AcN (P63mc) by PBEsol -> wavenumber of the lowest-lying optical phonon at the Brillouin zone centre (negative if imaginary) 60.22 cm-1
Ti2Ni2GeSi3 (No. 6) by PBEsol -> DOS within ~0.2 eV of EF 0.572 states/eV per atom
InGaAl2O6 (Cm), +1.5% biaxial strain in the (010) plane by PBEsol -> distance from Ga to its farthest first-shell neighbor 1.885 angstrom, εzz (z normal to the (010) plane) -0.840 %
niobium nickel phosphide Nb5Ni4P4 (No. 87) by PBE -> average volume per atom 13.6 Å³ per atom
Ga3AlAs4 (Cm) by SevenNet-0 (machine-learned potential) -> average volume per atom 23.8 Å³ per atom
gallium vanadium oxide GaVO4 (No. 65) by HSE06 -> calculated direct band gap 1.721 eV
VCo2Ni (R-3m) by PBE -> lattice parameter along the a axis 5.009 angstrom, unit-cell parameter c 18.16 angstrom
CdZn3S2Te2 (No. 35) by HSE06@PBE -> calculated direct band gap 1.495 eV
calcium titanium tin oxide Ca2TiSnO6 (No. 225), on the lattice of Sr2TiSnO6 by PBE (remark: doubtful) -> electron effective mass m* 2.29 m_e
potassium lithium gold sulfide KLiAu2S2 (No. 38) by r²SCAN+D3(BJ)-ATM -> average volume per atom 24.0 Å³ per atom
Sb2S3, sheet by PBE+SOC -> calculated direct band gap 0.967 eV
lanthanum cadmium sulfide La2CdS4 (No. 227), on the lattice of Lu2CdS4 by PBE -> calculated direct band gap 0.990 eV [expt.: unstrained La2CdS4 (Th3P4 type, I-43d): band gap 2.6 eV]
Nb6PtAu intermetallic (No. 200), -0.8% biaxial strain in the (001) plane by MACE-MPA-0 (machine-learned potential) -> average volume per atom 17.5 Å³ per atom
InGa5As3Sb3 (P3m1) by PET-OMat-S+D3(BJ) (machine-learned potential) (remark: without LO-TO splitting) -> highest Γ-point phonon frequency 254 cm-1
RuMnAl2 intermetallic (No. 123) by LDA -> DOS within ~0.2 eV of EF 0.644 states/eV per atom, Fermi velocity averaged over the Fermi surface 3.660 10⁵ m/s, spin polarization near the Fermi level -49.85 %, largest local spin magnetic moment μ_spin 2.147 μB
sodium lutetium sulfide NaLuS2 (No. 166), +2.4% shear strain between [1-100] and [11-20] by r2SCAN (remark: doubtful) -> electron effective mass m* 0.51 m_e
Zn3PBi (No. 25) by PW91 -> calculated Eg 0.00 eV
HfSiO4 (No. 187), +2% biaxial strain in the (10-10) plane by HSEsol -> calculated direct band gap 6.263 eV
WSiC2 (No. 6) by PBEsol (remark: doubtful: it includes the strain energy of another functional's geometry) -> E_form 0.29 eV per atom
TiMo3Fe8 intermetallic (No. 156) by PET-OMat-S (machine-learned potential) -> average volume per atom 12.3 Å³ per atom
SnSb (P63/mmc) by PET-OMAD-S (machine-learned potential) -> E_form 0.01 eV per atom
AlCu intermetallic (No. 11), -1% biaxial strain in the (010) plane by PET-MAD-S 1.6 (machine-learned potential) -> E(ε) − E(0) 1.390 meV atom⁻¹, avg. in-plane stress (+ = tension) -1.690 GPa
rock-salt BaSe (Fm-3m), +2.4% biaxial strain in the (001) plane, other dimensions held by GW (G0W0 from PBE) -> calculated Eg 3.26 eV [expt.: unstrained BaSe (NaCl type, Fm-3m): band gap 3.42 eV (single crystal, 2 K, indirect, X conduction band to Γ valence band)]
MoSTe, sheet by PBE (remark: without LO-TO splitting) -> highest Γ-point phonon frequency 403 cm-1
lead zirconium tin oxide Pb2ZrSnO6 (No. 38), -1% biaxial strain in the (001) plane by PBEsol -> lattice parameter along the a axis 4.086 angstrom, lattice constant b 8.128 angstrom, unit-cell parameter c 8.388 angstrom, calculated density 8.588 g cm⁻³, mean nearest-neighbour distance 2.124 angstrom, minimum distance from Sn to its nearest neighbors 2.011 angstrom
Zn3SSe2 (Cmc21), -4.5% biaxial strain in the (100) plane by Stillinger-Weber (force field) -> average volume per atom 20.9 Å³ per atom
tantalum zirconium silicide TaZrSi2 (No. 166) by r2SCAN (remark: doubtful: it includes the strain energy of another functional's geometry) -> E_form -0.41 eV per atom
ruthenium cobalt nickel silicide RuCo2NiSi8 (No. 123) by PBE -> calculated Eg 0.00 eV
rubidium lithium tantalum oxide RbLiTa2O6 (No. 38) by revPBE -> calculated direct band gap 2.935 eV
ScAg3C (Pm-3m) by PET-OMat-S (machine-learned potential) -> average volume per atom 16.7 Å³ per atom
NaCl-type CdTe by PBEsol -> average volume per atom 26.8 Å³ per atom [expt.: CdTe (F-43m): volume 34.01 Å³/atom (diffraction)]
Nb4MoCN4 (No. 160) by HSE06 -> calculated Eg 0.00 eV